Calculated properties

With GFN1-xTB (tight binding), we obtain for a neutral F interstitial defect (F<sub>i</sub>) in trigonal TiZr<sub>2</sub>S<sub>2</sub>Se<sub>4</sub> (No. 156) (supercell size: 36 atoms) a calculated width of the largest electronic gap close to E<sub>F</sub> of 0.202 eV and a calculated electronic gap between occupied and empty levels of 0.000 eV.

With TASK, we obtain for tetragonal AlIn<sub>4</sub>P<sub>4</sub>As (No. 119) a calculated width of the largest electronic gap close to E<sub>F</sub> of 1.842 eV and a calculated electronic gap between occupied and empty levels of 1.842 eV.

With HSE06 hybrid DFT, we obtain for In substituting for Mg in Ba2MgUO6 (Fm-3m) (1 in 4) a calculated width of the largest electronic gap close to E<sub>F</sub> of 1.958 eV, a calculated electronic gap between occupied and empty levels of 1.178 eV, a total magnetic moment per cell of 1 μ_B and a maximum spin magnetic moment on a single atom of 1.061 μ_B.

With HSE06+D3(BJ), we obtain for a neutral Se-on-Te antisite (site 1 of 2) in InGa3TeSe3 (P1) (32-atom cell) a calculated width of the largest electronic gap close to E<sub>F</sub> of 1.319 eV and a calculated electronic gap between occupied and empty levels of 1.319 eV.

Calculations on trigonal SbTeBr (No. 156) with HSE06+D3(BJ) yield a calculated width of the largest electronic gap close to E<sub>F</sub> of 1.329 eV and a calculated electronic gap between occupied and empty levels of 1.329 eV.

Calculations on a Pb substitutional on Sn (PbSn) in orthorhombic SnMg<sub>2</sub>GeN<sub>4</sub> (No. 31) (1 out of 4) with HSE06 hybrid DFT yield a calculated width of the largest electronic gap close to E<sub>F</sub> of 2.482 eV and a calculated electronic gap between occupied and empty levels of 2.482 eV.

Calculations on trigonal magnesium cadmium zinc oxide (Mg<sub>3</sub>CdZn<sub>4</sub>O<sub>8</sub>) (No. 156) with HSE06 hybrid DFT yield a calculated width of the largest electronic gap close to E<sub>F</sub> of 2.133 eV and a calculated electronic gap between occupied and empty levels of 2.133 eV.

Calculations on ilmenite-type magnesium metagermanate with sX-LDA yield a calculated width of the largest electronic gap close to E<sub>F</sub> of 5.735 eV and a calculated electronic gap between occupied and empty levels of 5.735 eV. Measurements on MgGeO3 (Pbca) find an optical gap of 5.68 eV (polycrystal, 295 K, diffuse reflectance).